Calculated properties

protoenstatite (magnesium metasilicate)
functional: r2SCAN meta-GGA
K_0: 116 GPa
experiment: bulk modulus = 112 GPa (protoenstatite, 298 K, adiabatic)

YRhO3 [Pnma]
functional: G0W0 with the Bethe-Salpeter equation (from r2SCAN)
theoretical E_g^opt (G0W0+BSE): 1.74 eV
lowest direct excitonic transition energy from G₀W₀ and the Bethe–Salpeter equation: 1.74 eV
theoretical excitonic binding energy entering the optical bandgap: 0.39 eV

CaMn2Fe14O24 [C2/m]
functional: r2SCAN+U
maximum on-site magnetic moment: 4.10 μB
volume magnetization μ_0M: 1.00 T
E(lowest non-FM order) − E(FM): -182 meV per magnetic atom

Sr2CoGaAsO3 [P4/nmm, tetragonal]
functional: r2SCAN meta-GGA
theoretical band gap: 0.00 eV

Sr4S3 [P4/mmm, tetragonal]
functional: r2SCAN meta-GGA
E_form: -2.11 eV/atom

zinc metal [I4/mmm, tetragonal]
functional: r2SCAN meta-GGA
cell volume per atom: 14.7 Å3/atom
experiment: Zn (P63/mmc): volume = 15.21 Å³/atom (diffraction)

CuVO2 [R-3m, rhombohedral], reaction: anode_Li
functional: the RPA on a reaction (on r2SCAN's orbitals, with some energies from r2SCAN)
remark: from its rivals
average discharge voltage to a 0.05 V cutoff vs. Li metal (RPA): 1.05 V

Pt2HfAl [Fm-3m, cubic]
functional: r2SCAN meta-GGA
volumetric mass density: 14.95 g/cm^3
decomposition energy ΔE_d (compound minus competing phases): 164 meV per atom
atomisation energy per atom: 6.40 eV/atom
total density of states (TDOS) at E_F: 0.48 per eV per atom

ScAlCO [R-3m, rhombohedral]
functional: r2SCAN+rVV10
cell volume per atom: 11.5 Å3/atom
experiment: volume = 11.55 Å³/atom (293 K, diffraction)

CsFe2O4 [P6322, hexagonal]
functional: r2SCAN+U
cell volume per atom: 18.4 Å3/atom

HfZrTiMo3 [P-6m2, hexagonal]
functional: r2SCAN meta-GGA
cell volume per atom: 18.1 Å3/atom

GdFeO3-type lanthanum titanium trioxide, double counting: following, bands: pbesol, kelvin: 600
functional: PBEsol+DMFT at 600 K
share of a single magnetic ion species in the poorer gap edge's states by dynamical mean field theory (DMFT): 0.00 %

La2Co3CuGe4 [P-4m2, tetragonal]
functional: r2SCAN+DMFT at 600 K with a fixed double counting, paramagnetic
energy gap from paramagnetic DMFT: 0.0 eV
largest single-axis instantaneous local moment from dynamical mean-field theory: 1.50 μB
largest long-time local moment (z component, paramagnetic DMFT): 0.66 μB

copper(II) metasilicate [Pmma, orthorhombic]
functional: HSE06 hybrid DFT
net spin moment: 0.20 μB per atom

Ra2Ba4Au3Sb3 [P-3m1], (01-12) surface
functional: r2SCAN+rVV10
surface energy γ: 0.61 J/m2

(104) Ta3W surface [P4/nmm, tetragonal]
functional: r2SCAN meta-GGA
surface energy γ: 2.80 J/m2